compound, symmetry, case, functional, remark, volume per atom [A^3/atom], lab value
NbTaZr₂Ge₂, "Immm, no. 71", -, optB88-vdW, -, 18.9, -
MgCd2STe2, I-4m2, -, DFT (LDA), -, 29.2, -
NiCo₃Si₄, "R3, no. 146", -, GFN1-xTB (tight binding), -, 11.7, -
MgLa2Y, P4mm, +0.8% biaxial strain in the (001) plane, DFT-HSE06, -, 33.8, -
RhPtZnGa, Pmmm, -, MS0, -, 13.7, -
Al₂GaP₃, "Imm2, no. 44", -, DFT-r2SCAN, -, 20.4, -
Ga3In2Bi3Sb2, C2, -, PET-OMat-S (machine-learned potential), -, 34.7, -
CuBO₂, "C2/m, no. 12", -, HSE12s, -, 11.2, -
Mo₂Ta, "Cmcm, no. 63", -, DFT-HSE06, -, 16.2, -
RbIn4I5, I4/m, +1.5% biaxial strain in the (001) plane, DFT-HSE06, -, 46.4, -
Cd₂Cs₄SeS₃, "Cm, no. 8", -, r2SCAN+D3(BJ)-ATM, -, 35.5, -
K6OSI2, Fm-3m, -, DFT-HSE06, -, 36.1, -
GaInCu₂O₄, "P2/m, no. 10", -, MS0, -, 12.4, -
WTi, "Cmmm, no. 65", -, PET-OMAD-S (machine-learned potential), -, 15.6, -
In2ZrN2, R-3m, -, optB88-vdW, -, 18.2, -
TaLuYAsO₈, "I4̄m2, no. 119", -, DFT-PBEsol, -, 13.5, -
β-BeO, -, "ε_[110] = -1%, uniaxial", Tersoff (force field), -, 7.9, unstrained BeO (P42/mnm): volume 6.97 Å³/atom (diffraction)
InMgBa₄, "P4/mmm, no. 123", -, DFT-r2SCAN, -, 49.2, -
AgCu₃LuMg, "R3m, no. 160", -, HSE12s, -, 16.9, -
AlCuAgSc, "F4̄3m, no. 216", -, DFT-PBEsol, -, 15.9, -
Cd₃MgSe₂Te₂, "Cmm2, no. 35", -, PET-OMat-S (machine-learned potential), -, 32.4, -
B1 YN, -, "ε_[001] = +3%, uniaxial", PET-OMAD-S (machine-learned potential), -, 14.6, unstrained YN (Fm-3m): volume 14.50 Å³/atom (diffraction)
ZnLi₂GeS₄, "I4̄2m, no. 121", -, vdW-DF-cx, -, 20.1, "ZnLi2GeS4 (Pc): volume 19.84 Å³/atom (296 K, diffraction)"
Ga₂Ta₃HfN₂, "P3m1, no. 156", -, SevenNet-0 (machine-learned potential), doubtful: it relaxed to a cell whose proportions differ from the given one's by over 8%, 14.4, -
CsCl-type ZnLa, -, -, r2SCAN+SOC, -, 26.4, volume 26.37 Å³/atom (diffraction)
V₄IBr₇, "P3m1, no. 156", -, r2SCAN+D3(BJ), not the ground state, 26.6, -
GaW₂C, "R3m, no. 160", -, DFT-HSE06, -, 13.1, -
Ga₂SeI₄, "I4/mmm, no. 139", -, DFT-r2SCAN, -, 37.7, -
Al₂GaN₃, "I4/mmm, no. 139", at 10 GPa, r2SCANh, -, 8.3, -
FeRhCoSi, F-43m, -, MACE-MPA-0 (machine-learned potential), -, 12.2, -
SrSiAs₂, "I4̄2d, no. 122", -, mBEEF, -, 25.8, -
N₂S₃O₂, "C2/c, no. 15", -, DFT (LDA), -, 15.4, -